First-principles data

With r2SCAN+rVV10, we obtain for MnNiS$_{4}$ (Imma) (remark: not the ground state) an enthalpy of formation of -0.6 eV atom⁻¹. Calculations on pyrite-type GeN$_{2}$ with PBEsol yield an enthalpy of formation of 0.1 eV atom⁻¹. Calculations on RhO2 (Pa-3) with TM (remark: doubtful: it includes the strain energy of another functional's geometry) yield an enthalpy of formation of -0.8 eV atom⁻¹. Experimentally, RhO2 (P42/mnm) has a formation enthalpy of -244.9 kJ/mol (powder, 298.15 K, solid-state EMF cell). With LDA, we obtain for HfMoZr$_{6}$O$_{16}$ (I222) (remark: doubtful: it includes the strain energy of another functional's geometry) an enthalpy of formation of -3.6 eV atom⁻¹. Calculations on Y$_{6}$PSb$_{5}$ (C2/m) with HSE06 (remark: doubtful: it includes the strain energy of another functional's geometry) yield an enthalpy of formation of -1.4 eV atom⁻¹. Calculations on CaLaAgSe3 (P21/m) with HSE06 yield an enthalpy of formation of -1.7 eV atom⁻¹. With HSE06, we obtain for PtAg$_{3}$Zn$_{4}$ (P4/mmm) (remark: doubtful: it includes the strain energy of another functional's geometry) an enthalpy of formation of -0.2 eV atom⁻¹. With r2SCAN+rVV10, we obtain for a free-standing 2D crystal of ScTl$_{5}$S$_{4}$ (C2/m) (1L) an enthalpy of formation of -0.8 eV atom⁻¹.